Calculated properties

ε-iron monosilicide [P213, #198] (P = 8 GPa) was studied in GGA-PBEsol, where its Hill shear modulus equals 167.9 GPa, its isotropic Young's modulus in the Voigt–Reuss–Hill (VRH) scheme equals 419.2 GPa, its elastic stiffness constant C11 equals 483.9 GPa, its elastic stiffness constant C12 equals 174.2 GPa, its elastic stiffness constant C44 equals 177.2 GPa and its isotropic Poisson ratio (VRH) equals 0.248. Experiment gives FeSi (P213) at ambient pressure a shear modulus of 116.5 GPa (ultrasonic interferometry with synchrotron X-rays), a Young's modulus of 312 GPa (polycrystal, 273 K, flexural resonance), a C11 of 316.7 GPa (single crystal, 300 K), a C12 of 112.9 GPa (single crystal, 292.8 K, ultrasonic pulse-echo) and a C44 of 139.2 GPa (single crystal, 6.5 K, ultrasonic pulse-echo). Within GGA-PBEsol, alpha-gallium mononitride (-1% strain applied along the [0001] axis) is found to have a Hill shear modulus of 106.7 GPa, an isotropic Young's modulus in the Voigt–Reuss–Hill (VRH) scheme of 270.9 GPa, an elastic stiffness constant C11 of 347.8 GPa, an elastic stiffness constant C12 of 133.1 GPa and an elastic stiffness constant C13 of 102.4 GPa. In the lab, unstrained GaN (P63mc) shows a shear modulus of 118 GPa, a Young's modulus of 308 GPa (single crystal) and a C11 of 390 GPa (single crystal, 300 K). In the lab, unstrained GaN (wurtzite, P63mc) shows a C12 of 145 GPa (single crystal, bulk) and a C13 of 106 GPa. rock-salt SrTe [Fm-3m] was studied in PET-OMAD-S (machine-learned potential), where its Hill shear modulus equals 20.38 GPa, its isotropic Young's modulus in the Voigt–Reuss–Hill (VRH) scheme equals 50.55 GPa, its elastic stiffness constant C11 equals 80.72 GPa, its elastic stiffness constant C12 equals 8.34 GPa, its elastic stiffness constant C44 equals 13.59 GPa and its isotropic Poisson ratio (VRH) equals 0.240. cubic zinc telluride was studied in GGA-PBEsol, where its Hill shear modulus equals 24.18 GPa, its isotropic Young's modulus in the Voigt–Reuss–Hill (VRH) scheme equals 62.59 GPa, its elastic stiffness constant C11 equals 71.59 GPa, its elastic stiffness constant C12 equals 40.27 GPa and its elastic stiffness constant C44 equals 32.35 GPa. When it is measured, the shear modulus is 23.4 GPa, the Young's modulus is 61.1 GPa, the C11 is 71.3 GPa (300 K), the C12 is 40.7 GPa (300 K) and the C44 is 31.2 GPa (cubic). Within GGA-PBEsol, rock-salt rubidium fluoride (P = 3 GPa) is found to have a Hill shear modulus of 16.33 GPa, an isotropic Young's modulus in the Voigt–Reuss–Hill (VRH) scheme of 43.58 GPa, an elastic stiffness constant C11 of 93.58 GPa, an elastic stiffness constant C12 of 18.93 GPa and an elastic stiffness constant C44 of 8.68 GPa. When RbF (Fm-3m) at ambient pressure is measured, the C11 is 55.3 GPa (295 K). When RbF (NaCl structure, Fm-3m) at ambient pressure is measured, the Young's modulus is 33.35 GPa (polycrystal, 298 K, Voigt-Reuss-Hill average of single-crystal constants, from single-crystal elastic constants). When RbF (rock salt, Fm-3m) at ambient pressure is measured, the shear modulus is 12.84 GPa (295 K, Hill average of single-crystal constants, ultrasonic pulse), the C12 is 12.5 GPa (single crystal) and the C44 is 9.1 GPa (single crystal). Within PET-OMAD-S+D3(BJ) (machine-learned potential), Mg2SiSe4 [Fd-3m] is found to have a Hill shear modulus of 35.54 GPa, an isotropic Young's modulus in the Voigt–Reuss–Hill (VRH) scheme of 90.56 GPa, an elastic stiffness constant C11 of 108.8 GPa, an elastic stiffness constant C12 of 45.77 GPa, an elastic stiffness constant C44 of 38.53 GPa and an isotropic Poisson ratio (VRH) of 0.274. Within GGA-PBEsol, Al2AsSb [P-4m2, #115] (under biaxial strain of -2% in the (001) plane) is found to have a Hill shear modulus of 33.44 GPa, an isotropic Young's modulus in the Voigt–Reuss–Hill (VRH) scheme of 86.08 GPa, an elastic stiffness constant C11 of 121.8 GPa, an elastic stiffness constant C12 of 28.91 GPa and an elastic stiffness constant C13 of 49.88 GPa. Within PET-OMAD-S (machine-learned potential), delafossite CuInO2 is found to have a Hill shear modulus of 32.43 GPa, an isotropic Young's modulus in the Voigt–Reuss–Hill (VRH) scheme of 89.93 GPa, a Γ-point frequency of the computational cell's topmost phonon branch of 650.5 1/cm, an isotropic Poisson ratio (VRH) of 0.387, an aggregate compressional wave velocity VP of 5.237 km s⁻¹ and a polycrystalline transverse sound velocity of 2.252 km s⁻¹.